First-principles data

We ran r2SCAN on MgO3Zn2 [P-3m1] and found that its mean lattice thermal conductivity at 300 K is 8.903 W/(m K), its lattice thermal conductivity across the c axis at 300 K is 9.530 W/(m K), its lattice thermal conductivity along the c axis at 300 K is 7.649 W/(m K) and its mean lattice thermal conductivity at 300 K with a single isotope of each element is 9.067 W/(m K). When ordered Mg0.8Zn0.2O [Immm] is calculated with r2SCAN, the mean lattice thermal conductivity at 300 K is 20.47 W/(m K) and the mean lattice thermal conductivity at 300 K with a single isotope of each element is 21.29 W/(m K). When LiRhSbY [F-43m] is calculated with r2SCAN, the mean lattice thermal conductivity at 300 K is 4.997 W/(m K) and the mean lattice thermal conductivity at 300 K with a single isotope of each element is 5.037 W/(m K). When InGaAl2N4 [Amm2] is calculated with PET-MAD-S 1.6 (machine-learned potential), the mean lattice thermal conductivity at 300 K is 78.49 W/(m K) and the mean lattice thermal conductivity at 300 K with a single isotope of each element is 80.23 W/(m K). We ran PET-OMAD-S (machine-learned potential) on SiSn [P-6m2] (-1% biaxial strain in the (0001) plane) and found that its mean lattice thermal conductivity at 300 K is 29.05 W/(m K), its lattice thermal conductivity across the c axis at 300 K is 31.99 W/(m K), its lattice thermal conductivity along the c axis at 300 K is 23.18 W/(m K) and its mean lattice thermal conductivity at 300 K with a single isotope of each element is 32.50 W/(m K). When ordered In0.25Ga0.75As [Amm2] is calculated with PET-OMAD-S+D3(BJ) (machine-learned potential), the mean lattice thermal conductivity at 300 K is 15.01 W/(m K) and the mean lattice thermal conductivity at 300 K with a single isotope of each element is 15.12 W/(m K). We ran PET-MAD-S 1.6 (machine-learned potential) on Al2As2InP [P3m1] (under uniaxial strain of +2% in the [0001] direction) and found that its mean lattice thermal conductivity at 300 K is 22.12 W/(m K), its lattice thermal conductivity across the c axis at 300 K is 26.16 W/(m K), its lattice thermal conductivity along the c axis at 300 K is 14.06 W/(m K) and its mean lattice thermal conductivity at 300 K with a single isotope of each element is 22.14 W/(m K). When Cu2GeTe4Zn [I-4] is calculated with PET-OMAD-S (machine-learned potential), the mean lattice thermal conductivity at 300 K is 8.240 W/(m K), the lattice thermal conductivity across the c axis at 300 K is 8.460 W/(m K), the lattice thermal conductivity along the c axis at 300 K is 7.800 W/(m K) and the mean lattice thermal conductivity at 300 K with a single isotope of each element is 8.428 W/(m K). In the lab, it shows a thermal conductivity of 3.8 W/(m K) (295 K, less the electrons' part, lattice part). When ordered Sn0.125Si0.875 [Pmm2] is calculated with r2SCAN (remark: doubtful: two programs disagree under PBEsol), the mean lattice thermal conductivity at 300 K is 45.63 W/(m K) and the mean lattice thermal conductivity at 300 K with a single isotope of each element is 49.62 W/(m K). When wurtzite BeO [P63mc] (applied [11-20]–[0001] shear of +3.6%) is calculated with PET-OMAD-S (machine-learned potential), the mean lattice thermal conductivity at 300 K is 313.9 W/(m K), the lattice thermal conductivity across the c axis at 300 K is 315.8 W/(m K), the lattice thermal conductivity along the c axis at 300 K is 310.1 W/(m K) and the mean lattice thermal conductivity at 300 K with a single isotope of each element is 319.9 W/(m K). Measurements on unstrained BeO (P63mc) find a thermal conductivity of 272 W/(m K) (300 K, 99.5% BeO) and a thermal conductivity of 2.1 W/(cm K) (density 2.8 g/cm3). Measurements on unstrained BeO (bromellite, P63mc) find a thermal conductivity of 370 W/(m K) (in the basal plane). We ran r2SCAN on O4SiTi [I41/amd] and found that its mean lattice thermal conductivity at 300 K is 10.22 W/(m K), its lattice thermal conductivity across the c axis at 300 K is 10.72 W/(m K), its lattice thermal conductivity along the c axis at 300 K is 9.204 W/(m K) and its mean lattice thermal conductivity at 300 K with a single isotope of each element is 10.29 W/(m K). When Cd2HgSe3 [Cmc21] is calculated with PET-OMAD-S (machine-learned potential), the mean lattice thermal conductivity at 300 K is 1.102 W/(m K) and the mean lattice thermal conductivity at 300 K with a single isotope of each element is 1.107 W/(m K).